formula & space group & method & volume [Å³ per atom] & expt. \\
\hline
Al$_{3}$La$_{6}$Zn & P2$_{1}$/m, #11 & DFT-r2SCAN & 28.8 & - \\
PdPt4 & Immm & DFT-r2SCAN & 15.2 & - \\
HoRb$_{4}$Se$_{8}$Tm$_{3}$ & R-3m, #166 & r2SCAN+rVV10 & 29.3 & - \\
Au$_{2}$Ba$_{3}$ & P-3m1, #164 & DFT-r2SCAN & 37.8 & - \\
Bi$_{3}$Te$_{6}$Y & P2$_{1}$/m, #11 & r2SCAN+rVV10 & 34.5 & - \\
NbMn4Ga & F-43m & DFT-r2SCAN & 13.5 & - \\
C$_{3}$H$_{3}$O$_{2}$Br & Cmc2$_{1}$, #36 & r2SCAN+rVV10 & 11.6 & volume = 12.60 Å³/atom (291 K, diffraction) \\
CuTe$_{3}$ & R-3m, #166 & r2SCAN+rVV10 & 25.0 & - \\
CuGe$_{4}$Rh$_{3}$Y$_{2}$ & P-4m2, #115 & DFT-r2SCAN & 17.5 & - \\
Na2LiAlSb2 & Ibam & r2SCAN+rVV10 & 24.9 & - \\
KZnScF6 & Imma & DFT-r2SCAN & 16.6 & - \\
BiF$_{4}$Rb & Pmmn, #59 & DFT-r2SCAN & 18.2 & - \\